crystal  symmetry  experimental value  method  remark  highest phonon wavenumber at q = 0 (without LO–TO splitting) [cm^-1]
KIBrCl  C2/m  -  r2SCAN+rVV10  without LO-TO splitting  210
CsAlP2O7  P2_1/c  -  r2SCAN+rVV10  without LO-TO splitting  1276
CsClF  I4/mmm  -  DFT-HSE06  without LO-TO splitting  468
CsLiWO4  P63  -  DFT-r2SCAN  without LO-TO splitting  974
LiBeGe2P  P3m1  -  DFT-r2SCAN  without LO-TO splitting  539
K2(ClF4)(HF2)  P4/mbm  -  DFT-HSE06  without LO-TO splitting  1371
scheelite SrWO4  -  highest zone-centre phonon 921 cm⁻¹ (room-temperature Raman scattering)  DFT-r2SCAN  without LO-TO splitting  933
KIO3  Pc  -  DFT-r2SCAN  without LO-TO splitting  802